First-principles data

At the PBEsol level, the tetragonal MoSi₂ (100) surface (film thickness 6.4 Å) shows an electron work function of 4.75 eV. As measured, MoSi2 (I4/mmm) has a work function of 4.73 eV.
At the r2SCAN level, the Al₄CuRu (101) surface (P4/mmm) (film thickness 13.4 Å) shows an electron work function of 4.39 eV.
According to r2SCAN, the FeLiSSe (112̄0) surface (P3m1) (film thickness 5.3 Å) (remark: doubtful) has an electron work function of 5.04 eV.
According to PBE, the CoMnS₂ (101̄0) surface (P3̄m1) (film thickness 8.5 Å) has an electron work function of 4.89 eV.
At the PW91 level, the RuMg₃C₄ (100) surface (Immm) (film thickness 8.5 Å) shows an electron work function of 3.76 eV.
According to LDA, the (11-20) surface of Ni2Cu (P-3m1) (5.0 Å film) has an electron work function of 4.39 eV.
At the PBE+rVV10L level, a (001)-cut slab of TiSi₂ (approx. thickness 7 Å, Mo instead of the outermost Si) shows an electron work function of 4.81 eV.
At the PBE level, the (001) surface of rutile WO2 (P42/mnm) (4.1 Å film) shows an electron work function of 3.19 eV. Experiment gives WO2 (P21/c) a work function of 4.95 eV.
According to LDA, a sheet of ZrTiSe3Te (Pm) (2 layers) (remark: doubtful) has an electron work function of 5.35 eV.
At the r2SCAN level, the Ga₂Zr₃ (100) surface (P4/mbm) (film thickness 14.5 Å) shows an electron work function of 3.73 eV.
At the PBE+D3 level, the CdO (110) surface (Fm3̄m) (film thickness 8.3 Å) shows an electron work function of 4.78 eV.
At the r2SCAN+SOC level, the W₂VN₃ (010) surface (Amm2) (film thickness 4.3 Å) shows an electron work function of 4.28 eV.
At the PBE level, a (0001)-cut slab of IrMn₃ (approx. thickness 8 Å, Mg instead of the outermost Mn) shows an electron work function of 4.10 eV.
At the r2SCAN level, the hcp Re (101̄0) surface (P6₃/mmc) (film thickness 11.9 Å) shows an electron work function of 4.69 eV. In experiments on it, the work function is 5.1 eV ((10-10) face, textured ribbon).
According to PBEsol, a (001)-cut slab of Cu₂Sb (approx. thickness 12 Å, As instead of the outermost Sb) has an electron work function of 4.57 eV.
According to r2SCAN, the (001) surface of NiAl5 (P2/m) (13.1 Å film) (remark: doubtful: the cells may differ in a second way, such as a distortion that only some of them made, so their differences needn't come from the stated change) has an electron work function of 4.10 eV.
According to optB88-vdW, the TaTiC₂ (110) surface (P4/mmm) (film thickness 8.8 Å) has an electron work function of 4.17 eV.
At the PBEsol level, the IrRu (112̄0) surface (R3̄m) (film thickness 5.4 Å) shows an electron work function of 4.89 eV.
At the RPBE level, the Ga₃NAs₂ (100) surface (I4̄m2) (film thickness 7.6 Å) shows an electron work function of 4.43 eV.
At the PBE+D3(BJ) level, a 2D sheet of ZrSeTe (P3m1) (number of layers: 4) (remark: doubtful) shows an electron work function of 4.88 eV.
At the PBEsol level, a (0001) film of In (about 8 Å thick, with Ag for the outermost In) shows an electron work function of 4.27 eV.
According to PBE, the (010) surface of TaTi2C3 (Immm) (6.6 Å film) has an electron work function of 3.82 eV.
At the vdW-DF2 level, a 2D sheet of TaS₂ (R3̄m) (number of layers: 2) shows an electron work function of 5.27 eV. As measured, TaS2 (P63/mmc) has a work function of 5.6 eV.
At the LDA level, the GeCSi₆ (010) surface (Cm) (film thickness 7.3 Å) shows an electron work function of 4.98 eV.
At the PBEsol level, the (010) surface of HfTiGe2 (Amm2) (7.6 Å film) shows an electron work function of 3.92 eV.
At the PBEsol level, the Sn₂CuPt (112̄0) surface (P3̄m1) (film thickness 4.1 Å) shows an electron work function of 4.29 eV.
According to PBE, the TaP (110) surface (I4₁md) (film thickness 4.7 Å) has an electron work function of 4.57 eV.
At the PBE level, the (110) surface of osbornite (TiN) (film thickness 5.9 Å) shows an electron work function of 3.26 eV. In the lab, TiN (Fm-3m) shows a work function of 3.74 eV (approximate value).
At the PBEsol level, the NiPtSi₂ (010) surface (Pmc2₁) (film thickness 11.6 Å) shows an electron work function of 4.78 eV.
According to PBEsol, the NbTa₂Si₆ (001) surface (C222) (film thickness 6.6 Å) has an electron work function of 4.29 eV.
At the PBE level, the Ni₂MgP (100) surface (Pnma) (film thickness 16.0 Å) shows an electron work function of 3.52 eV.
According to PBE, the NbTiGe₄ (010) surface (Amm2) (film thickness 7.4 Å) has an electron work function of 4.47 eV.